Pb4Zn4S7Se in P3m1 | MVS | calculated bandgap energy 0.00 eV
WCo2Zn in P4/mmm, -2.4% (001) biaxial strain, out-of-plane dimension fixed | rMS-RPBEl | calculated bandgap energy 0.00 eV
MnTe2 in R-3m, -2.4% biaxial strain in the (0001) plane | r2SCAN+rVV10 | net magnetic moment μ 1.05 μ_B/atom
chalcopyrite AgInS2 in I-42d | GLLB-SC | calculated bandgap energy 1.51 eV; vs observed: band gap 1.9 eV (chalcopyrite)
Pb3Cd3SSe5 in P3m1 | PET-OMat-S (machine-learned potential) (remark: without LO-TO splitting) | ω_max(Γ) 203 cm-1
4H-silver, -2% uniaxial strain parallel to [11-20] | OFR2 | V/N 16.7 Å³/atom; vs observed: unstrained Ag (P63/mmc): volume 18.04 Å³/atom (diffraction)
Cu2Bi2O7 in C2/m | DFT (PBEsol) | density of electronic states g(E) within roughly 0.4 eV on either side of the Fermi level 0.450 states/eV per atom
LuAlH6 in R-3m | HSE06 hybrid DFT | calculated bandgap energy 2.95 eV
Mg6Si2NF in Fm-3m, -0.8% biaxial strain in the (111) plane | BLYP | E_strain 0.938 meV per atom | average in-plane stress (σxx + σyy)/2 (tensile > 0) -1.101 GPa
Co8P8Te5Se3 in P1, -3% (001) biaxial strain | r2SCAN meta-GGA | average electron effective mass 1.38 mₑ
Mo3Pt5 in Cmmm | r2SCAN meta-GGA | theoretical density 17.23 g/cm3 | mean nearest-neighbour distance 2.727 Å | lattice parameter along the a axis 7.779 Å | b 8.127 Å | length of lattice vector c 3.852 Å | shortest Pt nearest-neighbor distance 2.737 Å
D022 trinickel aluminide | r2SCAN meta-GGA | bulk modulus B0 202 GPa; vs observed: Ni3Al (Pm-3m): bulk modulus 170 GPa